{"formula": "ordered Mg0.75Zn0.25O", "sg": "Cm", "case": "Na substituting for Mg (Na_Mg) (site 1 of 3), 1 in 12", "xc": "LDA", "net spin moment of the cell [μB]": 1, "largest spin moment on one atom [μB]": 0.235}
{"formula": "Ti2Sn", "sg": "P63/mmc", "case": "Lu substituting for Ti (Lu_Ti) (11-fold site), 1 in 24", "xc": "PBEsol", "substitution energy [eV]": 0.5}
{"formula": "Ta2W3Mo2", "sg": "R-3m", "xc": "MS1", "calculated band gap [eV]": 0.0}
{"formula": "PdAl3", "sg": "Pnma", "case": "neutral Al vacancy defect (v_Al) (site 2 of 2), 32-atom cell, Pd-rich", "xc": "PBEsol", "remark": "doubtful", "formation energy [eV]": 0.8}
{"formula": "HfGeO4", "sg": "I41/amd", "case": "neutral H interstitial, 36-atom cell, from the pure elements", "xc": "rVV10", "remark": "doubtful: it includes the strain energy of another functional's geometry", "formation energy [eV]": 2.0}
{"formula": "MgAl2Se4", "sg": "P-42m", "case": "In substituting for Al, 1 in 8", "xc": "HSE06", "lattice constant a [Å]": 5.501, "lattice constant c [Å]": 5.963, "mean distance from the doped site to its 4 nearest neighbours [Å]": 2.601, "change in volume per atom [%]": 1.601}
{"formula": "LiZrSe2(11-20) slab", "sg": "P-3m1", "case": "11.0 Å film", "xc": "HSE06", "work function [eV]": 4.4}
{"formula": "K3ZrNb2O9", "sg": "P-3m1", "case": "Ta substituting for Nb (Ta_Nb), 1 in 6", "xc": "r2SCAN", "remark": "doubtful: two programs disagree under PBEsol", "substitution energy [eV]": -0.8}
{"formula": "Sc5GaN6", "sg": "C2/m", "case": "Zr substituting for Sc (Zr_Sc) (site 2 of 3), 1 in 15", "xc": "HSE06", "remark": "doubtful: it includes the strain energy of another functional's geometry", "substitution energy [eV]": 0.4}
{"formula": "Co2AlSi2", "sg": "P-3m1", "case": "Cu substituting for Al (Cu_Al), 1 in 6", "xc": "r²SCAN+rVV10", "density of states within about 0.4 eV of the Fermi level [states/eV per atom]": 0.362}
{"formula": "Yb3InC", "sg": "Pm-3m", "case": "Sn substituting for In, 1 in 8", "xc": "BEEF-vdW", "density of states within about 0.4 eV of the Fermi level [states/eV per atom]": 1.279}
{"formula": "trigonal BaSi2", "xc": "r2SCAN", "volume [Å³/atom]": 26, "expt.": "volume 25.20 Å³/atom (diffraction)"}